We ran GGA-PBEsol on RuRh (space group R-3m) and found that its ΔH_f is 0.05 eV/atom.

When scheelite-type MoPbO4 is calculated with r²SCAN (remark: doubtful: it includes the strain energy of another functional's geometry), the ΔH_f is -2.05 eV/atom. Measurements on MoPbO4 (I41/a) find a formation enthalpy of -1051.9 kJ/mol, or -1.817 eV/atom (wulfenite, 298.15 K).

When trigonal Al2RbKGe2O8 (space group P3, trigonal) is calculated with MACE-MPA-0 (machine-learned potential), the ΔH_f is -2.42 eV/atom.

We ran GGA-PBE on ferroelectric NbLiO3 (space group R3c, rhombohedral) and found that its ΔH_f is -2.62 eV/atom. In the lab, it shows a formation enthalpy of -1342 kJ/mol (rhombohedral, powder, 298 K, oxide melt solution calorimetry with thermochemical cycle).

When CdBiS2Cl (space group Pnma) is calculated with GGA-PBEsol, the ΔH_f is -0.67 eV/atom.

We ran GGA-PBE on monoclinic Nb3S2O2 (space group Pm, monoclinic) and found that its ΔH_f is -1.51 eV/atom.

We ran SevenNet-l3i5 (machine-learned potential) on GaAl5As6 (space group Pm) and found that its ΔH_f is -0.48 eV/atom.

We ran PET-MAD-S 1.6 (machine-learned potential) on trigonal Sn4Ge8SeS3Te8 (space group P3m1, trigonal) and found that its ΔH_f is -0.16 eV/atom.

When rhombohedral Ga2SbBi (space group R3m, rhombohedral) is calculated with PBE+D3 (remark: doubtful: it includes the strain energy of another functional's geometry), the ΔH_f is -0.08 eV/atom.

When SnSi2Ge3 (space group P3m1) is calculated with MACE-MPA-0 (machine-learned potential), the ΔH_f is 0.08 eV/atom.

When tetragonal AuCo (space group P4/mmm, tetragonal) is calculated with GGA-PBE, the ΔH_f is 0.27 eV/atom.

When monoclinic Al2Mg5 (space group C2/m, monoclinic) is calculated with GGA-PBE, the ΔH_f is 0.01 eV/atom.

When hexagonal ZrS (space group P63/mmc, hexagonal) is calculated with GGA-PBEsol, the ΔH_f is -1.76 eV/atom.

We ran MACE-MPA-0 (machine-learned potential) on Nb4FeSi (space group P4/mcc) and found that its ΔH_f is -0.32 eV/atom.

We ran LDA on a free-standing 2D crystal of Sn3GeTeS3Se4 and found that its ΔH_f is -0.24 eV/atom.

We ran LDA on monoclinic Al6NP2As3 (space group Cm, monoclinic) and found that its ΔH_f is -0.56 eV/atom.

We ran SCAN on orthorhombic In3PAsSb (space group Imm2, orthorhombic) (remark: doubtful: it includes the strain energy of another functional's geometry) and found that its ΔH_f is -0.24 eV/atom.

When orthorhombic MoWTaP3 (space group Amm2, orthorhombic) is calculated with PET-OMat-S (machine-learned potential), the ΔH_f is -0.66 eV/atom.

When rhombohedral Nb3Ta3CP5 (space group R32, rhombohedral) is calculated with LDA (remark: doubtful: it includes the strain energy of another functional's geometry), the ΔH_f is -0.42 eV/atom.

We ran LDA on monoclinic Sn6Ge8SiC5 (space group Pm, monoclinic) and found that its ΔH_f is 0.69 eV/atom.

We ran GGA-PBE on monoclinic BiCu4As2PS4 (space group Pm, monoclinic) (remark: doubtful: it includes the strain energy of another functional's geometry) and found that its ΔH_f is -0.14 eV/atom.

When InSb7 (space group Im-3m) is calculated with GGA-PBE, the ΔH_f is 0.20 eV/atom.

When a free-standing 2D crystal of rhombohedral ordered In0.5Ga0.5S (space group R3m, rhombohedral) (1 monolayer) is calculated with r2SCAN+D3(BJ), the ΔH_f is -0.70 eV/atom.

We ran r²SCAN on Ti2TaPd3SiGe2 (space group Pm) and found that its ΔH_f is -0.66 eV/atom.